Sr2OTe [Cmcm], (100) surface, 10.6 Å film by HISS => electron affinity 1.93 eV
PtGaSi (platinum gallium silicide) [P4/nmm] by DFT (r2SCAN) => density of states within about 0.4 eV of the Fermi level 0.305 states/eV per atom
beta-barium hexafluorozirconate, chlorine substitutional on fluorine (3-fold site), substitution level 1/24 by vdW-DF3-opt2 (remark: doubtful: it includes the strain energy of another functional's geometry) => substitution energy 2.70 eV
zirconium disulfide(100) slab [P2₁/m], thickness t = 19.2 Å by DFT (r2SCAN) => ionization energy 6.29 eV; vs measured: ZrS2 (P-3m1): ionisation energy 6.9 eV (single crystal, (001) face, photoemission threshold)
r-TiAl₂, palladium substitutional on titanium, substitution level 1/8 by AM05 (remark: doubtful: it includes the strain energy of another functional's geometry) => substitution energy 0.11 eV
Ti₂Co₃Al₃ intermetallic [P4mm] by hybrid DFT (HSE06) => density of states within about 0.4 eV of the Fermi level 0.395 states/eV per atom
Cu₂PSe₄ [I4̄2m] by DFT-LDA => calculated band gap 0.00 eV
ordered Sc₀.₅In₀.₅N(112̄0) slab [P3m1], thickness t = 7.1 Å by r2SCAN+D3(BJ)-ATM => ionization energy 4.66 eV